First-principles data

Measurements on AgGaS2 (I-42d) find a volume of 21.30 Å³/atom (diffraction). When chalcopyrite silver gallium disulfide is calculated with PET-MAD-S 1.6 (machine-learned potential), the average volume per atom is 21.5 A^3/atom.
We ran HSE06 hybrid DFT on a free-standing 2D crystal of ScSbTe3 (2L, θ = 180°, Te aligned over a deeper Te atom) (remark: doubtful: the step to a band edge, which was taken from another method's bands, may not hold here) and found that its calculated min. direct gap is 0.293 eV.
We ran SevenNet-0 (machine-learned potential) on MnFeCo4Ni2 [No. 156] ((1+1) SL) and found that its elastic tensor component C44 is 70.71 GPa, its Hill-averaged Poisson ratio is 0.343, its v_L (polycrystal) is 5.819 km/s, its S-wave velocity of the polycrystalline material is 2.842 km/s and its θ_D from elastic constants is 431.5 K.
We ran DFT (PBE) on LaGdPt2Bi2 [No. 115] ((1+1) SL) and found that its largest local magnetic moment (spin contribution) is 6.804 Bohr magnetons.
We ran DFT (PBEsol) on VCoCuAl [No. 99] (remark: doubtful) and found that its ΔH_f is -0.23 eV per atom.
When ordered Al0.25In0.25Ga0.5Sb [No. 7] ((2+2) SL) is calculated with PET-OMat-S (machine-learned potential), the Hill-averaged shear modulus G_H is 23.79 GPa and the Young's modulus (Voigt–Reuss–Hill average) is 60.01 GPa.
We ran DFT (PBE) on SbAsFeGaO6 [No. 146] ((1+1) SL) (remark: not the ground state) and found that its average volume per atom is 13.5 A^3/atom.
We ran DFT-LDA on ordered Sn0.125Ge0.125Si0.75 [No. 156] ((3+3) SL) and found that its average DOS within approximately ±0.4 eV of the Fermi level is 0.117 states/eV per atom.
When a free-standing 2D crystal of BiSbSeTe2 (bilayer, parallel stacking, Te over Se) is calculated with HSE06 hybrid DFT (remark: doubtful), the CBM depth below vacuum is 4.34 eV.
We ran DFT (PBEsol) on FeCoPd [No. 156] and found that its average DOS within approximately ±0.4 eV of the Fermi level is 1.182 states/eV per atom, its degree of spin polarisation around E_F is -57.93 % and its largest local magnetic moment (spin contribution) is 2.689 Bohr magnetons.
When Ti2MoWC2 [P3m1] (1 + 1 superlattice) is calculated with MACE-MPA-0 (machine-learned potential), the average volume per atom is 12.4 A^3/atom.
We ran DFT-LDA on a sheet of InGaS2 (two layers, parallel, S over Ga) (remark: doubtful) and found that its CBM depth below vacuum is 4.59 eV.
When a sheet of WS2 is calculated with DFT-LDA, the calculated min. direct gap is 1.906 eV.
When a free-standing 2D crystal of PtSSe is calculated with DFT-LDA (remark: doubtful), the ionization potential (IP) is 6.23 eV.
We ran rev-vdW-DF2 on a free-standing 2D crystal of InSe (indium(II) selenide) and found that its ΔH_f is -0.44 eV per atom.
When NbPbS2 [P63/mmc] is calculated with DFT (PBE), the average DOS within approximately ±0.4 eV of the Fermi level is 0.326 states/eV per atom.
When ZrSnS3Te [No. 1] ((1+1) SL) is calculated with DFT (PBEsol), the direction-averaged hole mass m_h (harmonic mean) is 1.169 m_0.
When Fe2CoNiB4 [No. 25] ((1+1) SL) is calculated with DFT (PBEsol), the largest local magnetic moment (spin contribution) is 0.720 Bohr magnetons.
When Au2Pd3 [No. 71] is calculated with DFT (PBE), the ΔH_f is -0.07 eV per atom.
When ordered AgTa0.5Nb0.5O3 [No. 155] ((2+2) SL) is calculated with r2SCAN meta-GGA, the ΔH_f is -2.19 eV per atom.
When a free-standing 2D crystal of CaCl2 (calcium dichloride) is calculated with PBE+D3(BJ), the calculated energy gap is 5.77 eV.
When a free-standing 2D crystal of HfSTe is calculated with SCAN, the average DOS within approximately ±0.2 eV of the Fermi level is 0.154 states/eV per atom.
We ran optB88-vdW on a free-standing 2D crystal of SnBiSbTe4 (remark: doubtful) and found that its ionization potential (IP) is 5.37 eV.
Experiment gives CsSnI2Br (phase not stated) an optical gap of 1.37 eV (Tauc plot). When CsSnI2Br [No. 47] is calculated with DFT (PBEsol), the calculated energy gap is 1.34 eV.
When ordered Mg0.25Cd0.25Zn0.5S [No. 156] ((1+1) SL) is calculated with MACE-MPA-0 (machine-learned potential), the average volume per atom is 22.4 A^3/atom.
We ran DFT-LDA on a free-standing 2D crystal of ordered GaSe0.5S0.5 (bilayer, parallel stacking, Se over S) and found that its calculated energy gap is 1.81 eV.
We ran PET-MAD-S 1.6 (machine-learned potential) on ordered ZnTe0.5Se0.5 [No. 156] and found that its incompressibility is 53 GPa.
When Ta2MoWCN [No. 6] ((1+1) SL) is calculated with DFT (PBEsol), the average DOS within approximately ±0.4 eV of the Fermi level is 0.455 states/eV per atom.
We ran HSE06 hybrid DFT on a free-standing 2D crystal of GeBrI (remark: doubtful) and found that its ionization potential (IP) is 6.93 eV.
When a sheet of In2SeS is calculated with PBE+D3(BJ) (remark: doubtful), the CBM depth below vacuum is 4.36 eV.
We ran EAM (force field) on Fe4Co2AgAu [No. 47] ((1+1) SL) (remark: doubtful: it relaxed to a cell whose proportions differ from the given one's by over 8%) and found that its Hill-averaged shear modulus G_H is 41.05 GPa and its Young's modulus (Voigt–Reuss–Hill average) is 111.9 GPa.
When a free-standing 2D crystal of WO2 (tungsten(IV) oxide) (bilayer, parallel stacking, O above a hollow site) is calculated with PBE0@PBE, the calculated min. direct gap is 3.121 eV.